Computed values

Within PET-OMAD-S+D3(BJ) (machine-learned potential), ordered InSe0.875S0.125 [Pm] is found to have a volume of 27.0 Å³/atom. Within r²SCAN, TlSe-type TlInS2 (+1.5% [001]/[100] shear strain) (remark: without LO-TO splitting) is found to have a top optical phonon of 337 cm-1. Within GGA-PBEsol, kesterite-type Cu2NiSnS4 (under biaxial strain of -2.25% in the (001) plane, other dimensions fixed) (remark: doubtful) is found to have an energy relative to the unstrained cell of 11.21 meV/atom. GeTi2O6 [C2] was studied in GGA-PBE, where its energy of formation equals -2.54 eV/atom. Within MACE-MPA-0 (machine-learned potential), Mg5HgO6 (magnesium mercury oxide) [C2/m] is found to have a lowest optical phonon at the zone centre (negative if imaginary) of 78.44 cm⁻¹. Ti3VO8 (titanium vanadium oxide) [C2/m] (biaxial ε_∥ = +1.5%, (100) plane) was studied in PW91+U, where its largest spin moment on one atom equals 0.979 μB. ordered PdTe0.5Se1.5 [P21] was studied in GGA-PBEsol, where its volume equals 20.4 Å³/atom. Sn3Si2 [R3m] was studied in r²SCAN (remark: doubtful), where its density of states within about 0.2 eV of the Fermi level equals 0.033 states/eV per atom. Within r²SCAN, ordered Al1.5Ga0.5O3 [Cm] (remark: without LO-TO splitting) is found to have a top optical phonon of 823 cm-1. ordered Sc0.75In0.25N [Pmmm] (+3% [100]/[010] shear strain) was studied in GGA-PBE (remark: without LO-TO splitting), where its top optical phonon equals 578 cm-1. Within LDA, LuSi2NbO8 [I-4m2] (biaxial ε_∥ = +3%, (001) plane) is found to have an energy relative to the unstrained cell of 22.36 meV/atom and a mean in-plane stress, positive in tension of 10.58 GPa. Within r²SCAN+D3(BJ), In3GaTe2Se2 [P3m1] (-2% uniaxial strain along [1-100]) is found to have a mean transverse strain of 0.521 %. Within GGA-PBEsol, Co3Pd [C2/m] is found to have a volume of 11.6 Å³/atom. ordered Ba0.5Sr0.5HfO3 [P4/mmm] (biaxial ε_∥ = -1%, (001) plane) was studied in GLLB-SC, where its theoretical smallest direct gap equals 6.835 eV. Within HSE06@PBE, a 2D sheet of ordered BiBr0.5I0.5Cl2 (under an in-plane biaxial strain of +0.5%) is found to have a theoretical smallest direct gap of 3.959 eV. Within PET-OMAD-S (machine-learned potential), YSc3P4 (yttrium scandium phosphide) [R-3m] is found to have an energy of formation of -1.57 eV/atom. Within r²SCAN+rVV10, Hf3SnO8 (hafnium tin oxide) [Pm-3m] is found to have a hole mass (harmonic mean over directions) of 0.904 m_e. K2CoSe2O6 [C2/m] was studied in PBE+U, where its lattice constant a equals 9.736 Å, its lattice constant b equals 5.580 Å, its lattice constant c equals 7.067 Å and its β of the conventional cell equals 116.9 °. Within PET-MAD-S 1.6 (machine-learned potential), NbP [I41md] is found to have a volume of 16.0 Å³/atom. Cu2O (copper oxide) [Pn-3m] (under biaxial strain of +2.4% in the (110) plane, other dimensions fixed) was studied in rigid-ion Morse (force field) (remark: without LO-TO splitting), where its top optical phonon equals 613 cm-1. Measurements on unstrained Cu2O (cuprite, Pn-3m) find a highest zone-centre phonon of 605 cm⁻¹ (single crystal, infrared reflectance with Kramers-Kronig transformation). Within GGA-PBEsol, Li2Pt intermetallic [P6/mmm] (cell parameters taken from Li2Zn) is found to have a mean distance to the nearest neighbour of 2.553 Å and a mean distance from the Pt site to its 14 nearest neighbours of 2.833 Å. Within WC, HfTiSi2 [Pmc21] (-1% uniaxial strain along [010]) is found to have a density of states within about 0.2 eV of the Fermi level of 0.264 states/eV per atom. Pt2CuAl5 intermetallic [Pm] (biaxial ε_∥ = -1.5%, (010) plane) was studied in GGA-PBEsol, where its theoretical band gap equals 0.00 eV. Within LDA, GeSi5N8 [I-4] (-0.75% uniaxial strain along [110]) (remark: doubtful) is found to have a mean electron mass of 0.62 m_e. Within HSE06, Rb2RuF6 (rubidium ruthenium fluoride) [P-3m1] is found to have a net moment of 0.22 μB/atom. BSb [F-43m] was studied in GW (G₀W₀@PBE), where its theoretical smallest direct gap equals 3.213 eV. Ag3Ni3In2Sb2 (silver nickel indium antimonide) [Pmm2] was studied in LDA, where its volume equals 18.4 Å³/atom. Ba2MnMoO6 [Fm-3m] (+1.5% biaxial strain in the (001) plane) was studied in HSE06, where its net moment equals 0.50 μB/atom. Within GGA-PBEsol, SnPN3 [Amm2] is found to have a mean electron mass of 0.51 m_e. Ag4GeCS6 [Cm] was studied in GGA-PBE, where its lowest optical phonon at the zone centre (negative if imaginary) equals 20.68 cm⁻¹. Within MACE-MPA-0 (machine-learned potential), ordered FeGe0.25Si0.75 [R3] is found to have an elastic constant C44 of 120.1 GPa. Within PBE+D3(BJ), NbCl4 [C2/m] is found to have a lattice constant a of 11.74 Å, a lattice constant b of 6.796 Å, a lattice constant c of 8.191 Å, a density of 3.195 g/cm³, a mean distance to the nearest neighbour of 2.376 Å and a β of the conventional cell of 131.7 °. In experiments on NbCl4 (C2/m), b = 6.823 Å (X-ray diffraction, on the paper's own axes) and the density is 3.2 g/cm³ (monoclinic, 298 K).